DFT results

## Ti$_4$Ba$_3$O$_9$ (space group No. 166)
HSE06 results
energy of formation: -2.98 eV/atom

## PbI$_2$Cl$_2$ (space group No. 15), (31$\bar{1}$) surface
r2SCAN+rVV10 results
surface energy: 0.14 J/m2

## zinc gallium oxide spinel
r2SCAN+rVV10 results
bulk modulus: 202 GPa
experimental value: bulk modulus 233 GPa (spinel)

## In$_7$Ni$_2$La$_3$ (space group No. 65)
derived from VASP (r2SCAN) and from the RPA on formation and cohesion (on r2SCAN's orbitals) results
disagreement between the RPA's formation energy and the functional's: 0.07 eV per atom

## Mn$_3$Sr$_4$O$_{10}$ (space group No. 64)
r2SCAN+U results
mass that the first step gives off as O2: 2.0 %

## Zr$_3$Sr$_4$O$_{10}$ (space group No. 139)
r²SCAN results
net moment: 0.00 μB/atom

## Ga$_5$Rh$_3$Tb$_2$ (space group No. 72)
r²SCAN results
volume: 17.6 Å³/atom

## C15 Ru$_2$Th
the RPA on formation and cohesion (on r2SCAN's orbitals) results
formation energy by the RPA: -0.22 eV per atom
experimental value: formation enthalpy -86.69 kJ/mol, or -0.2995 eV/atom (high-temperature direct synthesis calorimetry)